Calculated properties

MnFeNi6 [P4/mmm] by PBEsol => a-axis lattice constant 3.499 Å, cell parameter along the c axis 7.005 Å, ρ_calc 8.964 g/cc, ⟨dNN⟩ 2.461 Å, minimum distance from Mn to its nearest neighbors 2.474 Å, distance from Mn to its farthest first-shell neighbor 2.495 Å
orthorhombic GaIn4Sb5 [Imm2], uniaxial strain ∥ [001]: +2.4% by r²SCAN => distance from Ga to its farthest first-shell neighbor 2.725 Å, strain averaged over the two transverse directions -0.764 %
monoclinic Ge2Sb2Se2Te3 [Cm] by HSE06@PBE (remark: doubtful) => computed energy band gap 0.5 eV
orthorhombic SiGe [Pmma], (010) in-plane biaxial strain of +1% by PBEsol => volume 22 Å^3/atom
tetragonal TiZrNbHfO8 [I-4], (001) in-plane biaxial strain of +1.2% by PBE => magnetic moment 0.0 μB per atom
orthorhombic HgCd2S2Se [Imm2] by PBEsol => Voigt–Reuss–Hill shear modulus 16.27 GPa, Hill Young's modulus EH 44.64 GPa
PdPtS4, freestanding sheet, -1.5% in-plane biaxial strain by PBE (remark: doubtful) => directional harmonic mean hole mass ⟨1/mh*⟩⁻¹ 2.410 m_0
rhombohedral WSnAg2S6 [R3] by MACE-MPA-0 (machine-learned potential) => elastic stiffness c11 40.33 GPa, elastic stiffness c12 41.33 GPa, elastic stiffness c13 14.13 GPa, elastic stiffness c33 53.43 GPa, elastic stiffness c44 -17.99 GPa
orthorhombic NbW2CrC4 [Pmm2] by MACE-MPA-0 (machine-learned potential) => bulk elastic modulus 350 GPa
tetragonal Ti2SnSrO6 [P4mm] by r²SCAN (remark: without LO-TO splitting) => ω_max(Γ) 831 cm^-1
tetragonal GaAlP2 [P-4m2], uniaxial strain ∥ [110]: -1.5% by LDA => volume 20 Å^3/atom
tetragonal AlScN2 [P4/mmm], (100) in-plane biaxial strain of +1.6% by PBE+D2 => computed energy band gap 0.7 eV
t-HfO2, uniaxial strain ∥ [100]: -1.5% by PET-OMAD-S (machine-learned potential) => volume 11 Å^3/atom; vs experiment: unstrained HfO2 (P21/c): volume 11.53 Å³/atom (diffraction)
monoclinic NbTaSc2O8 [P2], uniaxial strain ∥ [001]: -1.5% by r2SCANh => computed energy band gap 5.1 eV
NiAs-type MoN [P63/mmc] by MACE-MPA-0 (machine-learned potential) => minimum optical phonon frequency ω_min at the Γ point (imaginary modes negative) 55.49 cm^-1
NbMoS3Se [P3m1], +2.4% biaxial strain in the (10-10) plane, other dimensions held by GFN1-xTB (tight binding) => computed energy band gap 0.0 eV